compound  symmetry  system  theory  remark  result  experiment
SbBN2  R3m, #160  -  MACE-MPA-0 (machine-learned potential)  without LO-TO splitting  highest-frequency Γ mode without LO–TO splitting 848 cm⁻¹  -
ordered Hg0.5Zn0.5Se0.5Te0.5  R3m, #160  -  Stillinger-Weber (force field)  -  bulk elastic modulus 53 GPa  -
GaB3N3As  Cm, #8  external pressure of 4 GPa  HSE06@PBE  doubtful: the step to a band edge, which was taken from another method's bands, may not hold here  calculated energy gap 1.17 eV  -
La3Al3N2O6  Cm, #8  -  PBEsol  -  electron effective mass 0.46 m₀  -
ordered ZnGe0.5Si0.5N2  P21, #4  [001]–[010] shear strain: +2.25%  PBEsol  -  calculated minimum direct band gap 2.658 eV  -
bismuth sulphide (Bi2S3)  R-3m, #166  -  PBE+D3(BJ)  -  lowest zone-centre optic mode frequency (negative when imaginary) 43.23 cm⁻¹  -
Al6PAs5  P3m1, #156  -  GFN1-xTB (tight binding)  -  cell volume per atom 21.6 Å³/atom  -
InGaAlP3  Imm2, #44  +1% equibiaxial strain in (001)  PBE+D3(BJ)  -  E_strain 1.493 meV per atom; average in-plane normal stress (+ tensile, − compressive) 1.118 GPa  -
LiMg  P-6m2, #187  +0.75% equibiaxial strain in (10-10)  MEAM (force field)  -  cell volume per atom 21.2 Å³/atom  -
ScGe2InTe5  P3m1, #156  -  LDA  -  cell volume per atom 26.9 Å³/atom  -
MgScGaC2  P-4m2, #115  -  LDA  -  enthalpy of formation 0.52 eV/atom  -
rock-salt carborundum  -  -  vdW-DF-C09  -  average DOS within approximately ±0.2 eV of the Fermi level 0.161 states/eV per atom; mean carrier speed at the Fermi energy 5.415 10⁵ m/s; relative energy vs. the R-3m polymorph -58.64 meV per atom  -
GaAlAs2  P3m1  -  LDA  without LO-TO splitting  highest-frequency Γ mode without LO–TO splitting 363 cm⁻¹  -
gallium(III) antimonide (GaSb)  R-3m, #166  -  PBEsol  -  Voigt–Reuss–Hill shear modulus 28.67 GPa; E_VRH 72.16 GPa; elastic stiffness constant C11 90.14 GPa; elastic stiffness constant C12 30.42 GPa; elastic stiffness constant C13 26.35 GPa; elastic stiffness constant C33 102.0 GPa  GaSb (F-43m): Young's modulus = 85 GPa (polycrystal, 298 K); GaSb (zincblende, F-43m): shear modulus = 35.4 GPa (isotropic polycrystal average)
InGaAl4As6  P3m1, #156  -  PET-OMat-S (machine-learned potential)  -  bulk elastic modulus 62 GPa  -
mercury(II) sulfide (HgS)  P63mc, #186  -  Stillinger-Weber (force field)  -  cell volume per atom 25.1 Å³/atom  HgS (F-43m): volume = 25.05 Å³/atom (diffraction)
diantimony tritelluride (Sb2Te3)  R-3m, #166  -  PBE+D3(BJ)  -  cell volume per atom 31.4 Å³/atom  volume = 31.97 Å³/atom (302 K, diffraction)
Al2BN3  -  atomically thin sheet, strained +1% along both in-plane axes  PET-MAD-S 1.6 (machine-learned potential)  without LO-TO splitting  highest-frequency Γ mode without LO–TO splitting 1119 cm⁻¹  -
YSc2N3  I4/mmm  -  r²SCAN  -  elastic stiffness constant C33 378.2 GPa; elastic stiffness constant C44 151.9 GPa; Poisson's ratio ν_H in the Hill approximation 0.194; isotropic aggregate V_P 8.921 km s⁻¹; speed of sound (shear waves, polycrystal) 5.499 km s⁻¹; Debye temperature Θ_D from the average sound velocity 775.4 K  -
MgSnO2  P4/nmm  -  r²SCAN  -  enthalpy of formation -1.93 eV/atom  -
FeNi3AgAl3  P4mm, #99  -  PBE  -  enthalpy of formation -0.39 eV/atom  -
FeSi-type cobalt monosilicide  -  -0.5% equibiaxial strain in (001)  PET-OMAD-S (machine-learned potential)  -  E_strain 0.698 meV per atom; average in-plane normal stress (+ tensile, − compressive) -2.129 GPa  -
zinc telluride (ZnTe)  P63/mmc, #194  -  PW91  doubtful: it includes the strain energy of another functional's geometry  ΔE relative to the ZB phase 308.4 meV per atom  -
yttrium orthotantalate (YTaO4)  P-4m2, #115  -  PBEsol  -  hole effective mass (harmonic mean over directions) 1.398 m₀  -